Computed values

mBEEF gives H4K4PdPt in Cmmm, No. 65 a volume of 21.5 Å³ per atom.

r²SCAN gives Ca6O8Pt in Fm-3m, No. 225 a calculated smallest direct gap of 2.263 eV.

CHGNet 0.3.0 (machine-learned potential) predicts that cubic Sr2Si in Fm-3m (+1.6% biaxial strain in the (001) plane) has a volume of 37.4 Å³ per atom. When unstrained Sr2Si (Pnma) is measured, the volume is 33.35 Å³/atom (diffraction).

HISS gives D019 Fe3Ga in P6_3/mmc, No. 194 (uniaxial strain ∥ [0001]: +1.6%) a calculated band gap of 0.00 eV.

LAK gives Mg2PbSb4Si in I-4, No. 82 a calculated band gap of 0.47 eV.

PET-OMat-S (machine-learned potential) predicts that AsC2Lu4Sb in P-6m2, No. 187 has a shear modulus (Hill average) of 51.51 GPa, a Young's modulus (Hill average) of 130.0 GPa, an elastic constant C11 of 151.0 GPa, an elastic constant C12 of 62.36 GPa, an elastic constant C13 of 54.33 GPa and an elastic constant C33 of 174.2 GPa.

r2SCAN-L predicts that YNaSTe in Cmmm has a calculated band gap of 1.38 eV.

r²SCAN predicts that Sn2Sr in Pnma, No. 62 has a volume of 33.4 Å³ per atom.